First-principles data

formula  space group  case  theory  remark  highest zone-center phonon [cm⁻¹]  experiment
Fe7ScZr  Cm  -  MACE-MPA-0 (machine-learned potential)  without LO-TO splitting  269  -
PtCo2CuAl4  R-3m  -  PET-OMat-S (machine-learned potential)  without LO-TO splitting  325  -
Nb6Au7  R-3m  -  PET-OMat-S (machine-learned potential)  without LO-TO splitting  244  -
C10H22MnN4O16P4  P-1  external pressure of 7.5 GPa  r²SCAN+rVV10  without LO-TO splitting  3535  -
Nb3W2  C2/m  -  PET-OMat-S (machine-learned potential)  without LO-TO splitting  244  -
Mo4TaZr  Cmmm  -  PET-OMat-S (machine-learned potential)  without LO-TO splitting  251  -
AlB2-type vanadium diboride  P6/mmm  (0001) biaxial strain, ε = -0.8%  DFT-r2SCAN  without LO-TO splitting  968  -
Mo8Cr  I4/mmm  -  DFT-PBEsol  without LO-TO splitting  265  -
tin selenide (SnSe)  -  2D slab, biaxial strain ε_∥ = +3%  DFT (LDA)  without LO-TO splitting  208  -
Ga2O6Sr3  R-3c  -  DFT-PBEsol  without LO-TO splitting  708  -
AsMnMo  P4/nmm  -  PET-OMat-S (machine-learned potential)  not the ground state; without LO-TO splitting  242  -
Ag2PbVO4  P-6m2  -  PET-OMat-S (machine-learned potential)  without LO-TO splitting  673  -
Ba4PPt  P2/m  -  PET-OMat-S (machine-learned potential)  without LO-TO splitting  202  -
AlCl6In  C2  -  rev-vdW-DF2  without LO-TO splitting  365  -
CaCoNiSi2  P4_2/mmc  -  DFT-PBEsol  without LO-TO splitting  379  -
Hf2Pt3  Cmcm  -  PET-MAD-S 1.6 (machine-learned potential)  without LO-TO splitting  163  -
carbon dioxide (CO2)  Pbcn  -2.25% (100) biaxial strain, out-of-plane dimension fixed  PET-MAD-S 1.6+D3(BJ) (machine-learned potential)  without LO-TO splitting  2326  CO2 (alpha-CO2 (cubic), Pa-3): highest zone-centre phonon = 2344 cm⁻¹ (film, 65 K, infrared transmission spectroscopy)
TaCu3  P-6m2  -  EAM (force field)  without LO-TO splitting  244  -
Al2FePd  P4/mmm  -  DFT-r2SCAN  without LO-TO splitting  443  -
CoRh  P4/nmm  -  DFT (LDA)  without LO-TO splitting  269  -
CoNbSi  F-43m  -  DFT-PBEsol  without LO-TO splitting  339  -
BiPb2TaO6  I4/m  -  MACE-MPA-0 (machine-learned potential)  without LO-TO splitting  731  -
Al4N5Sc  Imm2  -  PET-OMAD-S (machine-learned potential)  without LO-TO splitting  770  -
LaPd5  F-43m  -  DFT-PBEsol  without LO-TO splitting  285  -
Ba2O6TiW  Fm-3m  -  DFT-HSE06  without LO-TO splitting  700  -
C10H16N2O3Se4  C2/c  lattice fixed to that of C10H16N2O3S4  rVV10  without LO-TO splitting  3093  -
AgAl8Ni6Pt  Cmmm  -  PET-OMat-S (machine-learned potential)  without LO-TO splitting  353  -
Br8C10  P2_1/c  -  rVV10  without LO-TO splitting  1484  -
Fe2Mn  Cmcm  -  MEAM (force field)  without LO-TO splitting  250  -
Cd3SSeTe  Imm2  -  BLYP+D3(BJ)  without LO-TO splitting  263  -
MgO2Zn  Pmmn  -  DFT-PBEsol  without LO-TO splitting  527  -
IrRu5TaTi  Pmm2  -  DFT-PBEsol  without LO-TO splitting  234  -